According to r2SCAN meta-GGA, NaCa3La3Cd6As6Se5 in P3m1, no. 156 has a V/N of 27.0 A^3/atom. At the r2SCAN meta-GGA level, Zr3Si2AsS3 in Pmmn, no. 59 shows a V/N of 17.4 A^3/atom. At the r2SCAN+rVV10 level, AuBO3 in P2_1/m, no. 11 shows a V/N of 11.8 A^3/atom. At the HSEsol level, Ag3Zn8GaAl4Te16 in P-4m2, no. 115 shows a V/N of 29.6 A^3/atom. According to r2SCAN meta-GGA, NiPSe in P2_13, no. 198 has a V/N of 15.4 A^3/atom. According to r2SCAN+rVV10, ordered Rb0.5Li0.5Sn in R-3m, no. 166 has a V/N of 32.5 A^3/atom. According to r2SCAN+U, Zn2Fe3RhO8 in R-3m has a V/N of 10.8 A^3/atom. At the r2SCAN meta-GGA level, BaMn2Co4Ge2 in P4/mmm shows a V/N of 16.7 A^3/atom. At the r2SCAN meta-GGA level, Cu8Cd3AlSn3MoSe12S4 in Pm, no. 6 shows a V/N of 23.1 A^3/atom. At the r2SCAN meta-GGA level, TaW2Pd in P42/mmc shows a V/N of 16.1 A^3/atom. According to r2SCAN+rVV10, ZnInAl2AsSe4 in P1, no. 1 has a V/N of 24.9 A^3/atom. According to r2SCAN meta-GGA, gamma-Si3N4 in Fd-3m has a V/N of 8.2 A^3/atom. As measured, Si3N4 (P63/m) has a volume of 10.40 Å³/atom (295 K, diffraction). According to r2SCAN meta-GGA, VCoPo in F-43m, no. 216 has a V/N of 19.1 A^3/atom. At the r2SCAN meta-GGA level, WNiP2 in Pmn21 shows a V/N of 13.6 A^3/atom. According to r2SCAN meta-GGA, Th5Be4Ga2Si5 in P-3m1 has a V/N of 19.6 A^3/atom. At the r2SCAN+rVV10 level, tantalum carbosulfide (Ta2CS2) in P3m1, no. 156 shows a V/N of 15.8 A^3/atom. At the HSE06 hybrid DFT level, Ca5La6PdGa18O6S36 in P1, no. 1 shows a V/N of 22.0 A^3/atom. According to r2SCAN meta-GGA, Zr4Ni2N in Fd-3m, no. 227 has a V/N of 16.1 A^3/atom. According to r2SCANh, barium aluminate (BaAl2O4) in P-31m, no. 162 has a V/N of 14.4 A^3/atom. In experiments on BaAl2O4 (P6322), the volume is 14.88 Å³/atom (diffraction). At the HSE06 hybrid DFT level, ordered Ru2Ge0.5Si2.5 in Pca2_1, no. 29 shows a V/N of 13.7 A^3/atom. At the r2SCAN+rVV10 level, CsAg2VO4 in I-42d, no. 122 shows a V/N of 15.8 A^3/atom. At the r2SCAN meta-GGA level, Sc2ZrCo in Pnma shows a V/N of 20.2 A^3/atom. According to r2SCAN+U, La7Ni8ScO16(O2)8 in P1, no. 1 has a V/N of 12.6 A^3/atom. According to r2SCAN meta-GGA, Ac2GaAlO6 in P2_1/m, no. 11 has a V/N of 13.9 A^3/atom. At the r2SCAN+rVV10 level, SnS2 in I-42d shows a V/N of 27.0 A^3/atom. According to r2SCAN meta-GGA, InWO3 in Fd-3m, no. 227 has a V/N of 14.3 A^3/atom. According to r2SCAN meta-GGA, monoclinic scandium oxyfluoride has a V/N of 11.4 A^3/atom. When it is measured, the volume is 11.46 Å³/atom (diffraction). According to r2SCAN meta-GGA, La4IrCu2Si3HI in R3m has a V/N of 22.3 A^3/atom. According to r2SCAN+rVV10, CsCuSiTe2S in C222_1, no. 20 has a V/N of 30.8 A^3/atom. At the r2SCAN meta-GGA level, double perovskite Sr2NdBiO6 shows a V/N of 15.6 A^3/atom. When Sr2NdBiO6 (P21/c) is measured, the volume is 15.40 Å³/atom (diffraction). According to r2SCAN meta-GGA, Zn6In2AlAs3Se6 in Imm2, no. 44 has a V/N of 24.1 A^3/atom. At the r2SCAN+rVV10 level, Zn2Al in P-3m1, no. 164 shows a V/N of 14.8 A^3/atom.